DFT results

Calculations on TaVC2 (space group P-3m1) with r2SCAN (remark: without LO-TO splitting) yield an ω_max(Γ) of 654 1/cm. Calculations on AuAg₂In (space group P3̄m1, #164) with PBEsol (remark: without LO-TO splitting) yield an ω_max(Γ) of 166 1/cm. With PET-OMAD-S (machine-learned potential), we obtain for hexagonal LiO (space group P63/mmc) (remark: without LO-TO splitting) an ω_max(Γ) of 815 1/cm. In experiments on it, the highest zone-centre phonon is 788 cm⁻¹ (powder, Raman). With PBEsol, we obtain for zinc-blende InSb (space group F4̄3m, #216) (at a pressure of 6 GPa) (remark: without LO-TO splitting) an ω_max(Γ) of 201 1/cm. Measurements on InSb (F-43m) at ambient pressure find a highest zone-centre phonon of 184.8 cm⁻¹. With PBEsol, we obtain for antifluorite K₂S (remark: without LO-TO splitting) an ω_max(Γ) of 168 1/cm. Calculations on CaCu₂Si₂ (space group I4/mmm, #139) with PET-OMAD-S (machine-learned potential) (remark: without LO-TO splitting) yield an ω_max(Γ) of 433 1/cm. With PET-OMat-S (machine-learned potential), we obtain for NbMoCN (space group P3m1, #156) (remark: without LO-TO splitting) an ω_max(Γ) of 584 1/cm. Calculations on SrZn2As2 (space group P-3m1) with PBEsol (remark: without LO-TO splitting) yield an ω_max(Γ) of 197 1/cm. With PBEsol, we obtain for L12 ScAl₃ (at a pressure of 10 GPa) (remark: without LO-TO splitting) an ω_max(Γ) of 388 1/cm. Calculations on cubic ZnSe (+2.4% (001) biaxial strain) with Stillinger-Weber (force field) (remark: without LO-TO splitting) yield an ω_max(Γ) of 334 1/cm. Measurements on unstrained ZnSe (zinc blende, F-43m) find a highest zone-centre phonon of 205 cm⁻¹ (powder, 300 K, Raman scattering). With PET-OMat-S (machine-learned potential), we obtain for AuAg₂Pd (space group P6̄m2, #187) (remark: without LO-TO splitting) an ω_max(Γ) of 179 1/cm. Calculations on antifluorite Li2S (space group Fm-3m) (-3% uniaxial strain along [111]) with PBEsol (remark: without LO-TO splitting) yield an ω_max(Γ) of 404 1/cm. Experiment gives unstrained Li2S (Fm-3m) a highest zone-centre phonon of 373 cm⁻¹ (powder, Raman spectroscopy). Calculations on Heusler LiPd₂Ge (space group Fm3̄m, #225) (uniaxially strained by -3% along [001]) with PET-MAD-S 1.6 (machine-learned potential) (remark: without LO-TO splitting) yield an ω_max(Γ) of 401 1/cm. With PBEsol, we obtain for TaWMoAs₃ (space group P3m1, #156) (remark: without LO-TO splitting) an ω_max(Γ) of 292 1/cm. Calculations on ullmannite (NiSbS) with PET-OMAD-S (machine-learned potential) (remark: without LO-TO splitting) yield an ω_max(Γ) of 292 1/cm. With SevenNet-0 (machine-learned potential), we obtain for HfWN₂ (space group P6̄m2, #187) (remark: without LO-TO splitting) an ω_max(Γ) of 725 1/cm.